Computed values

Formula  Space group  Case  Theory  Result  experimental value
Sn (tin)  R-3m, rhombohedral  -  r2SCAN  length of lattice vector a 3.371 Å; c-axis lattice parameter 24.85 Å; density 7.255 g/cm³; mean nearest-neighbour distance 3.351 Å  Sn (body-centred tetragonal, I41/amd): density = 7.28 g/cm³
GaIr3La2Si4  P-4m2, tetragonal  at a pressure of 6 GPa  r2SCAN  length of lattice vector a 4.178 Å; c-axis lattice parameter 9.939 Å; density 9.919 g/cm³; mean nearest-neighbour distance 2.567 Å; shortest La–neighbor distance in the first coordination shell 3.166 Å; longest La bond length in the first coordination shell 3.276 Å  -
Cd4HgZnSe6  P3m1  -  PBEsol  length of lattice vector a 4.246 Å; c-axis lattice parameter 20.93 Å; density 6.044 g/cm³; mean nearest-neighbour distance 2.586 Å  -
orthopyroxene magnesium metagermanate  -  (001) in-plane biaxial strain of -2.25%  HSE06  length of lattice vector a 5.233 Å; b 18.44 Å; c-axis lattice parameter 9.156 Å; density 4.359 g/cm³; mean nearest-neighbour distance 1.781 Å; shortest O–neighbor distance in the first coordination shell 1.699 Å  MgGeO3 (Pbca): a = 18.815, b = 8.957, c = 5.343 Å (298 K, X-ray powder diffraction, on the paper's own axes); unstrained MgGeO3 (ilmenite, R-3): density = 4.97 g/cm³
I3OSb  C2/m, monoclinic  -  r²SCAN+D3(BJ)  length of lattice vector a 14.51 Å; b 3.924 Å; c-axis lattice parameter 12.61 Å; density 5.469 g/cm³; mean nearest-neighbour distance 2.504 Å; conventional-cell β 118.7 degrees  -
Co5Fe3  Cmmm, orthorhombic  -  PBEsol  length of lattice vector a 5.656 Å; b 7.825 Å; c-axis lattice parameter 3.913 Å  -
GaInSSe  R3m, rhombohedral  (0001) in-plane biaxial strain of -0.8%  HSE06+D3  length of lattice vector a 3.770 Å; c-axis lattice parameter 49.80 Å; density 4.805 g/cm³; mean nearest-neighbour distance 2.481 Å; shortest Ga–neighbor distance in the first coordination shell 2.387 Å; longest Ga bond length in the first coordination shell 2.629 Å  -
Pb5S3SnTe3  P3m1, trigonal  +2.4% uniaxial strain parallel to [0001]  HSE06  length of lattice vector a 4.362 Å; c-axis lattice parameter 22.03 Å; density 7.473 g/cm³; mean nearest-neighbour distance 3.036 Å; shortest Sn–neighbor distance in the first coordination shell 2.882 Å; longest Sn bond length in the first coordination shell 3.237 Å  -
Sn4GeTe5  I4/mmm  -1.5% uniaxial strain along [001]  r2SCAN  length of lattice vector a 4.459 Å; c-axis lattice parameter 31.01 Å; density 6.386 g/cm³; mean nearest-neighbour distance 3.062 Å; shortest Te–neighbor distance in the first coordination shell 2.986 Å; longest Te bond length in the first coordination shell 3.185 Å  -
Np2Te5  P42/nmc, tetragonal  +1.5% uniaxial strain parallel to [110]  PBEsol  length of lattice vector a 5.951 Å; c-axis lattice parameter 10.95 Å; density 9.525 g/cm³; mean nearest-neighbour distance 2.997 Å; shortest Te–neighbor distance in the first coordination shell 2.903 Å; longest Te bond length in the first coordination shell 3.396 Å  -
Cr4TaTi  F-43m, cubic  -  r2SCAN  length of lattice vector a 6.843 Å; density 9.054 g/cm³; mean nearest-neighbour distance 2.558 Å  -
β-molybdenum diboride  R-3m, rhombohedral  -  r2SCAN  length of lattice vector a 3.016 Å; c-axis lattice parameter 20.89 Å; density 7.118 g/cm³; mean nearest-neighbour distance 1.935 Å  a = 3.015, c = 20.971 Å, density = 7.12 g/cm³ (rhomb)
GeSeTe  P21/m, monoclinic  -  rev-vdW-DF2  length of lattice vector a 6.106 Å; b 3.925 Å; c-axis lattice parameter 6.981 Å; density 5.712 g/cm³; mean nearest-neighbour distance 2.682 Å; conventional-cell β 104.0 degrees  GeSeTe (β): density = 5.2 g/cm³ (after shock compression)
monoclinic cobalt monogermanide  -  -  r2SCAN  length of lattice vector a 11.61 Å; b 3.712 Å; c-axis lattice parameter 4.876 Å; density 8.425 g/cm³; mean nearest-neighbour distance 2.371 Å; conventional-cell β 99.23 degrees  a = 11.65, b = 3.807, c = 4.945 Å (on the paper's own axes), density = 8.24 g/cm³ (Ni3Sn4 type, pycnometric)
Bi2WO6 (bismuth tungstate)  C2/m, monoclinic  -  r2SCAN  length of lattice vector a 16.23 Å; b 3.818 Å; c-axis lattice parameter 8.254 Å; density 9.264 g/cm³; mean nearest-neighbour distance 2.055 Å; conventional-cell β 102.0 degrees  Bi2WO6 (Pca21): density = 9.5 g/cm³
Au3Cu  Pmmn  -1.6% biaxial strain in the (001) plane  r2SCAN  length of lattice vector a 4.616 Å; b 5.503 Å; c-axis lattice parameter 5.041 Å; density 16.97 g/cm³; mean nearest-neighbour distance 2.750 Å; shortest Cu–neighbor distance in the first coordination shell 2.753 Å  -